Q: What does PBEsol give for tetragonal GaAlNSb (space group P-4m2, tetragonal)?
A: The heat of formation is -0.14 eV atom⁻¹.

Q: What does PBEsol give for Cu2As (space group Fm-3m)?
A: The lowest optical-branch frequency at the BZ center (negative for an imaginary mode) is 136.9 cm-1, the electron-phonon mass enhancement parameter λ is 0.465 and the mean free path of electrons at 300 K is 8.026 nm.

Q: What does SevenNet-0+D3(BJ) (machine-learned potential) give for triclinic Al₂AsPSe₈ (space group P1, triclinic) (on the lattice of Sc2AsPSe8) (remark: without LO-TO splitting)?
A: The highest-frequency Γ mode without LO–TO splitting is 371 cm-1.

Q: What does OFR2 give for CrMo (space group Fd-3m) (on the lattice of VMo)?
A: The net magnetic moment μ is 0.00 μ_B/atom.

Q: What does PBEsol give for rhombohedral ordered Cd₀.₂₅Zn₀.₇₅Se₀.₇₅Te₀.₂₅ (space group R3m, rhombohedral)?
A: The heat of formation is -0.56 eV atom⁻¹.

Q: What does DD-RSH-CAM give for Al5As4Sb (space group I-4m2) (-1% uniaxial strain along [001])?
A: The calculated bandgap is 1.83 eV.

As measured, GeO2 (P42/mnm) has a thermal conductivity of 52.9 W/(m K) (film, 1100 nm, along c, 300 K, time-domain thermoreflectance).
Task: estimate the PET-OMat-S (machine-learned potential) result for beta-cristobalite-type GeO2 (space group I-42d) (+2% biaxial strain in the (001) plane).
Answer: lattice thermal conductivity (κ_xx + κ_yy + κ_zz)/3 at 300 K 15.56 W m-1 K-1, phonon thermal conductivity κ_ph in the plane normal to c at 300 K 17.61 W m-1 K-1, lattice thermal conductivity parallel to c (300 K) 11.48 W m-1 K-1 and direction-averaged lattice contribution to the thermal conductivity at 300 K with every element isotopically pure 15.90 W m-1 K-1

Task: estimate the PBEsol result for monoclinic InAl₃N₃As (space group Pm, monoclinic) (at 16 GPa).
Answer: V/N 12.7 A^3/atom

Q: What does PBEsol+SOC give for orthorhombic Rb₂H₄SeSI₂ (space group Pmm2, orthorhombic)?
A: The harmonic mean of the directional hole effective masses is 1.057 m₀.

Task: estimate the PET-OMat-S (machine-learned potential) result for orthorhombic Sr₂MgSbAs (space group Cmc2₁, orthorhombic).
Answer: polycrystalline transverse sound velocity 2.334 km/s and elastic Debye temperature θ_D 242.7 K

Q: What does mBEEF give for Y4AsSb3 (space group Cmmm)?
A: The V/N is 28.5 A^3/atom.

Q: What does r2SCAN give for cubic Cs₂RuCl₆ (space group Fm-3m, cubic)?
A: The mass per unit volume is 3.534 g/cm^3, the mean NN distance is 2.632 Å, the unit-cell edge length a is 10.29 Å and the mean nearest-neighbour (NN) separation for chlorine is 2.343 Å.

Q: What does MACE-MPA-0 (machine-learned potential) give for tetragonal LaScCu₂O₂Te₂ (space group P4mm, tetragonal)?
A: The lowest optical-branch frequency at the BZ center (negative for an imaginary mode) is 30.75 cm-1.

Task: estimate the PBEsol+D3(BJ) result for cubic Sr₈N₄Se (space group F-43m, cubic) (remark: doubtful: it includes the strain energy of another functional's geometry).
Answer: heat of formation -0.85 eV atom⁻¹

Task: estimate the PBEsol result for BaGeTe2 (space group R-3m).
Answer: electron effective mass 0.19 m₀

Task: estimate the vdW-DF result for orthorhombic B₃PAsSb (space group Imm2, orthorhombic).
Answer: heat of formation 0.07 eV atom⁻¹